Computed values

PBE+D3(BJ) run on AuAlSSe (P3m1, #156) finished: a = 4.045 Å, lattice parameter c = 6.572 Å, density ρ = 5.973 g/cm3, average distance from each atom to its closest neighbor = 2.338 Å
PBE run on InGaAsSb (Pmm2, #25), -1.2% [100] uniaxial strain finished: a = 4.308 Å, lattice parameter b = 4.397 Å, lattice parameter c = 6.260 Å, density ρ = 5.338 g/cm3, average distance from each atom to its closest neighbor = 2.619 Å, shortest Sb–X distance (X in the first shell) = 2.679 Å
PBEsol run on PtPb4 (P4/nbm, #125) finished: a = 6.724 Å, lattice parameter c = 5.896 Å, density ρ = 12.76 g/cm3, average distance from each atom to its closest neighbor = 2.901 Å [measured: a = 6.666, c = 5.978 Å (powder X-ray diffraction)]
PBE+D3(BJ) run on WMoSe4 (P-3m1, #164) finished: a = 3.279 Å, lattice parameter c = 25.52 Å, density ρ = 8.325 g/cm3, average distance from each atom to its closest neighbor = 2.532 Å
PBE+D3(BJ) run on Al2NP (R3m, #160), (0001) plane strained biaxially by +2% finished: a = 3.513 Å, lattice parameter c = 17.21 Å, density ρ = 2.680 g/cm3, average distance from each atom to its closest neighbor = 2.037 Å, shortest Al–X distance (X in the first shell) = 1.899 Å, maximum distance from Al to its first-shell neighbors = 2.089 Å
PBE+D3(BJ) run on NbTaS2Se2 (P3m1, #156), (0001) plane strained biaxially by -3% finished: a = 3.262 Å, lattice parameter c = 12.38 Å, density ρ = 7.217 g/cm3, average distance from each atom to its closest neighbor = 2.486 Å, shortest S–X distance (X in the first shell) = 2.436 Å, maximum distance from S to its first-shell neighbors = 2.442 Å
PBE run on MnCo4Ni3 (P-4m2), -2% uniaxial strain along [001] finished: a = 3.582 Å, lattice parameter c = 6.909 Å, density ρ = 8.742 g/cm3, average distance from each atom to its closest neighbor = 2.470 Å, shortest Mn–X distance (X in the first shell) = 2.519 Å, maximum distance from Mn to its first-shell neighbors = 2.533 Å
PBE run on SrV2C2 (P4mm, #99), ferromagnetic finished: a = 3.818 Å, lattice parameter c = 5.809 Å, density ρ = 4.186 g/cm3, average distance from each atom to its closest neighbor = 2.119 Å